{"compound": "BiSbSe3", "space_group": "R3m", "system": "sheet, 1 layer", "method": "PBEsol+D3(BJ)", "remark": "doubtful", "ionization energy [eV]": 5.73}
{"compound": "TiSSe", "system": "Cl_S in a sheet, 1 out of 12", "method": "DFT (PBEsol)", "remark": "doubtful", "energy of substitution [eV]": -0.60}
{"compound": "In3GaP4", "space_group": "R3m", "method": "DFT (r2SCAN)", "computed maximum bandgap in the neighbourhood of the Fermi energy [eV]": 0.935, "computed energy separation between the highest filled and lowest empty states [eV]": 0.935, "experimental value": "In0.75Ga0.25P (P63mc): band gap = 1.6 eV (nanostructure, 10 K, photoluminescence assigned to band-to-band emission)"}
{"compound": "cubic NbC(001) surface", "system": "t_film = 6.7 Å", "method": "DFT (PBEsol)", "remark": "doubtful: it includes the strain energy of another functional's geometry", "surface energy σ [J/m2]": 1.72, "experimental value": "NbC (Fm-3m): mean surface energy = 2.35 J/m²"}
{"compound": "InGaSe3", "space_group": "R3m, rhombohedral", "system": "nanosheet, 3-layer slab", "method": "PBE+D3(BJ)", "remark": "doubtful", "vacuum work function [eV]": 6.15}
{"compound": "HfTa2Si6", "space_group": "C222, orthorhombic", "method": "DFT (PBEsol)", "average DOS within approximately ±0.4 eV of the Fermi level [states/eV per atom]": 0.242}
{"compound": "CoNiSi2(110) surface", "space_group": "Pmm2, orthorhombic", "system": "t_film = 8.7 Å", "method": "DFT (PBE)", "average nearest-neighbour interatomic distance [Å]": 2.309, "film thickness (nucleus to nucleus) [Å]": 6.699, "separation of the closest pair of atoms [Å]": 2.244}
{"compound": "Cd2SeTe(11-20) surface", "space_group": "P3m1, trigonal", "system": "t_film = 8.9 Å", "method": "HSE06@PBE", "computed smallest direct gap [eV]": 2.227}